Simulation summary

Co2Ag2Sn3 in Amm2
functional: DFT (PBEsol)
total magnetic moment per atom: 0.18 Bohr magnetons per atom

CoSn2 in I4/mcm
functional: DFT (PBEsol)
atomic volume: 17.7 Å³/atom
expt.: volume = 18.42 Å³/atom (diffraction)

CrB2 in R-3m
functional: optB88-vdW
calculated E_gap: 0.00 eV
expt.: CrB2 (P6/mmm): band gap = 0 eV (a metal, no gap)

VPtS3Se in P3m1, spins alternating (0001) planes
functional: TM
remark: doubtful: it includes the strain energy of another functional's geometry
relative energy vs. FM start: -1.31 meV per V atom

ZrRuSi in P-62m
functional: r2SCAN meta-GGA
atomic volume: 15.9 Å³/atom
expt.: volume = 15.78 Å³/atom (diffraction)

SbNS2Cl6 in Immm, at p = 8 GPa
functional: HSE06+D3
calculated E_gap: 2.09 eV

In3CuO in P4/mbm
functional: MACE-MPA-0 (machine-learned potential)
remark: doubtful: it relaxed to a cell whose proportions differ from the given one's by over 8%
formation energy from the elements: -0.31 eV atom⁻¹

CeAuOS in Cmme
functional: r2SCAN meta-GGA
atomic volume: 18.7 Å³/atom

In4AlP4As in R3m, -2% equibiaxial strain in (11-20)
functional: DFT (PBEsol)
hole effective mass (harmonic mean over directions): 0.154 m0
strain energy Es: 8.301 meV per atom
mean in-plane normal stress in the tension-positive convention: -2.675 GPa

Rb2NaAuH6 in I4/mmm
functional: DFT (PBEsol)
calculated E_gap: 1.83 eV

C7H6P2 in P2_1
functional: DSH
calculated direct band gap: 4.404 eV

K2NaYCl6 in R-3
functional: HSE06 hybrid DFT
unit-cell edge length a: 7.517 angstrom
c: 18.20 angstrom
density: 2.253 g/cm^3
mean nearest-neighbor separation: 2.753 angstrom
shortest Na–neighbor distance in the first coordination shell: 2.814 angstrom
maximum distance from Na to its first-shell neighbors: 2.814 angstrom

NICl6 in P-42_1m
functional: SevenNet-l3i5+D3(BJ) (machine-learned potential)
atomic volume: 28.5 Å³/atom

As2Se3, 2D sheet
functional: DFT-LDA
ionization energy: 5.33 eV

orthorhombic MgSiN2 in Pna2_1, at p = 6 GPa
functional: WC
hole effective mass (harmonic mean over directions): 1.393 m0

SnGeSc4Te8 in R3m
functional: DFT-LDA
calculated E_gap: 0.62 eV